Computed values

Compound & Space group & Case & experiment & Functional & Remark & Calculated E_gap [eV] \\
\hline
CrSiTe3 & R-3, rhombohedral & +0.8% [1-100] uniaxial strain & unstrained CrSiTe3 (layered rhombohedral R-3): band gap = 0.4 eV (single crystal, 300 K, UV-visible absorption) & r2SCAN+rVV10 & - & 0.6 \\
Au8TaTi & Cmmm, orthorhombic & - & - & DFT-HSE06 & - & 0.0 \\
FeIr3 & R-3m, rhombohedral & - & - & TM & - & 0.0 \\
Ba2MnO6Te & Fm-3m, cubic & - & - & DFT (LDA) & not the ground state & 0.0 \\
AgGa2AsTe2 & I-4m2 & - & - & DFT-HSE06 & - & 0.7 \\
Hf2ReS3Te3 & P3m1, trigonal & - & - & vdW-DF3-opt2 & - & 0.0 \\
vulcanite CuTe & Pmmn, orthorhombic & +4.5% isotropic strain within the (001) plane & - & r2SCAN+D3(BJ) & - & 0.0 \\
2H-NbS2 & P63/mmc & +2% uniaxial strain along [11-20] & unstrained NbS2 (P63/mmc): band gap = 0 eV (a metal, no gap) & rVV10 & - & 0.0 \\
Cd3HgTe4 & R3m, rhombohedral & +1.5% [1-100] uniaxial strain & Cd0.75Hg0.25Te (alloy, F-43m): optical gap = 1.03 eV (film, electrodeposited, annealed at 300 C, optical absorption) & GW (G0W0 from HSE06) & - & 1.0 \\
Ga2Te3 & I41md, tetragonal & -1.5% isotropic strain within the (001) plane & unstrained Ga2Te3 (sphalerite type, F-43m): band gap = 1.1 eV & HISS & - & 1.8 \\
Br2ClCs3 & Cmcm, orthorhombic & - & - & DFT-r2SCAN & - & 4.9 \\
Al2GaN4Sc & Cmmm, orthorhombic & - & - & B3PW91 & - & 3.8 \\
CsCl-type CoSi & Pm-3m & - & - & GW (G0W0 from PBE) & - & 0.0 \\
In4PAsSb2 & R3m & at 1 GPa & - & DFT-HSE06 & - & 0.0 \\
ScFe & Pm-3m & - & - & vdW-DF2 & - & 0.0 \\
BiF5N2 & Immm, orthorhombic & - & - & TASK & - & 3.3 \\